With LDA, we obtain for the (0001) surface of hcp Rh (P63/mmc) (15.2 Å film) a WF of 5.63 eV. In the lab, Rh (Fm-3m) shows a work function of 4.7 eV.

With LDA, we obtain for the ThCr2Si2-type Pd₂LaAs₂(100) surface (8.5 Å thick film) a WF of 4.15 eV.

With PBEsol, we obtain for the L10 GaTi(110) surface (P4/mmm, #123) (3.9 Å thick film) a WF of 4.08 eV.

Calculations on the (100) surface of TiNbO4 (Cmmm) (6.6 Å film) with r²SCAN yield a WF of 4.66 eV.

With MS2, we obtain for a sheet of NiClI (R3m) (3 layers) (remark: doubtful) a WF of 4.11 eV.

Calculations on Sb on the Si site (Sb_Si) (site 2 of 3) in a sheet of Si₃H (substitution level 1/24) with PBEsol (remark: doubtful) yield a WF of 3.52 eV.

Calculations on the (100) surface of BaAl4 (I4/mmm) (6.9 Å film) with PBEsol yield a WF of 3.27 eV.

Calculations on the cubic YP(001) surface (Fm3̄m, #225) (16.8 Å thick film) with LDA yield a WF of 4.39 eV.

Calculations on the InZr₂C MAX phase(101̄0) surface (P6₃/mmc, #194) (11.5 Å thick film) with PBEsol yield a WF of 3.46 eV.

Calculations on the orthorhombic CuCoGeSi(010) surface (Pmc2₁, #26) (5.7 Å thick film) with PBEsol yield a WF of 4.14 eV.

Calculations on the orthorhombic NiPdSi₂(100) surface (Pmn2₁, #31) (10.1 Å thick film) with PBE yield a WF of 4.65 eV.

With r²SCAN, we obtain for the hexagonal PtBaSb(112̄0) surface (P6̄m2, #187) (6.9 Å thick film) a WF of 3.40 eV.

Calculations on the orthorhombic NiTiGe₂(100) surface (Pmn2₁, #31) (5.8 Å thick film) with PBE yield a WF of 4.42 eV.

With PBE, we obtain for the orthorhombic CuCoV(010) surface (Imm2, #44) (10.5 Å thick film) a WF of 4.10 eV.

With PBE, we obtain for a free-standing 2D crystal of monoclinic SnZrTe₄ (P2/m, #10) (1 ML) a WF of 5.13 eV.

Calculations on the trigonal MoWC₂(101̄0) surface (P3̄m1, #164) (7.6 Å thick film) with PBEsol yield a WF of 4.76 eV.

With rev-vdW-DF2, we obtain for the trigonal PbSi₂(112̄0) surface (P3m1, #156) (6.3 Å thick film) (remark: doubtful) a WF of 4.74 eV.

Calculations on the rutile-type WO₂(001) surface (6.7 Å thick film) with r²SCAN yield a WF of 3.97 eV. In experiments on WO2 (P21/c), the work function is 4.95 eV.

With r2SCAN+SOC, we obtain for the trigonal Al₂YSi₂(112̄0) surface (P3̄m1, #164) (10.4 Å thick film) a WF of 4.01 eV.

With PBEsol, we obtain for the (111) surface of Sn (Fm-3m) (10.9 Å film) a WF of 4.22 eV. In experiments on Sn (γ), the work function is 4.38 eV (outgassed surface, photoelectric threshold).

With LDA, we obtain for the orthorhombic MoSi₂C₃(010) surface (Imm2, #44) (14.5 Å thick film) a WF of 5.49 eV.

Calculations on the dhcp Co(0001) surface (6.1 Å thick film) with PBE yield a WF of 4.94 eV. Measurements on Co (hcp, P63/mmc) find a work function of 5.1 eV ((0001) face, 300 K, photoemission).

Calculations on the trigonal MoTaN₂(101̄0) surface (P3̄m1, #164) (5.0 Å thick film) with r²SCAN yield a WF of 4.58 eV.

With BLYP, we obtain for the NaCl-type BiSc(001) surface (14.9 Å thick film) a WF of 3.63 eV.